SnAs (Fm-3m, cubic), constrained to the SnP lattice | PBE | bulk elastic modulus 105 GPa
chalcopyrite AgGaTe2 | r2SCAN | bulk elastic modulus 47 GPa; vs expt.: bulk modulus = 41.21 GPa (powder)
rock-salt InP | LDA | bulk elastic modulus 88 GPa; vs expt.: bulk modulus = 130 GPa (6-coordinate, high-pressure phase)
ordered InP0.5As0.5 (P3m1, trigonal) | PBE | bulk elastic modulus 53 GPa
Ge2Si (Cmcm, orthorhombic) | PET-OMAD-S (machine-learned potential) | bulk elastic modulus 72 GPa
KMgAs (P63mc) | PBEsol | bulk elastic modulus 25 GPa
RhCuAl2 (P4/mmm, tetragonal) | MACE-MPA-0 (machine-learned potential) | bulk elastic modulus 151 GPa
ReCoGe2 (P21, monoclinic) | PET-OMat-S (machine-learned potential) | bulk elastic modulus 169 GPa
PtAgCu2 (R3m, rhombohedral) | SevenNet-l3i5 (machine-learned potential) | bulk elastic modulus 177 GPa
ordered Ga0.75In0.25N (P-43m, cubic) | PET-OMAD-S (machine-learned potential) | bulk elastic modulus 165 GPa
half-Heusler TiCoSb | SevenNet-0 (machine-learned potential) | bulk elastic modulus 112 GPa
NaEuZn2 (P4/mmm, tetragonal) | SevenNet-l3i5 (machine-learned potential) (remark: not the ground state) | bulk elastic modulus 20 GPa
Cu | EAM (force field) | bulk elastic modulus 138 GPa; vs expt.: bulk modulus = 137 GPa (fcc, 298 K)
wurtzite Si0.5Ge0.5 | LDA | bulk elastic modulus 85 GPa
TiGa3N4 (Pm-3m, cubic) | PBE | bulk elastic modulus 204 GPa
half-Heusler MgPtSb (F-43m) | SevenNet-l3i5 (machine-learned potential) | bulk elastic modulus 88 GPa
rhombohedral perovskite CsGeCl3, constrained to the CsGeBr3 lattice | MACE-MPA-0 (machine-learned potential) | bulk elastic modulus 5 GPa
wurtzite AlP | WC | bulk elastic modulus 87 GPa; vs expt.: AlP (F-43m): bulk modulus = 95 GPa
Cd3PAs (Cmme, orthorhombic) | PET-OMAD-S (machine-learned potential) | bulk elastic modulus 58 GPa
NbN (P63mc) | SevenNet-0 (machine-learned potential) | bulk elastic modulus 203 GPa; vs expt.: NbN (hexagonal epsilon-NbN, P63/mmc): bulk modulus = 360 GPa (powder, synchrotron XRD in diamond-anvil cell)
ordered Sc0.8In0.2N (Immm, orthorhombic) | PET-OMat-S+D3(BJ) (machine-learned potential) | bulk elastic modulus 199 GPa
EuNb2O6 (P4/mmm, tetragonal) | SevenNet-0 (machine-learned potential) | bulk elastic modulus 173 GPa
WV6N7 (R-3) | PET-OMat-S (machine-learned potential) | bulk elastic modulus 279 GPa
GaAl6P7 (Cm, monoclinic) | MACE-MPA-0+D3(BJ) (machine-learned potential) | bulk elastic modulus 99 GPa
ordered MoSe0.5Te1.5 (P3m1, trigonal) | rVV10 | bulk elastic modulus 42 GPa
GaAlNP (P3m1, trigonal) | PET-OMat-S (machine-learned potential) | bulk elastic modulus 111 GPa
Nb2CSi (R-3m) | PET-OMat-S (machine-learned potential) | bulk elastic modulus 179 GPa
CsCl-type RuAl | PBEsol | bulk elastic modulus 218 GPa; vs expt.: bulk modulus = 208 GPa (polycrystal, experimental column of Table 8)
BaCaSn2O6 (P4/mmm, tetragonal) | MACE-MPA-0+D3(BJ) (machine-learned potential) | bulk elastic modulus 149 GPa
chalcopyrite AgGaSe2 | LDA | bulk elastic modulus 67 GPa; vs expt.: bulk modulus = 59.8 GPa (chalcopyrite)
ordered ZnCl1.5Br0.5 (P3m1, trigonal) | PBE+D3(BJ) | bulk elastic modulus 25 GPa
Hf2Zr2TiN5 (R-3m, rhombohedral) | PET-OMat-S (machine-learned potential) | bulk elastic modulus 242 GPa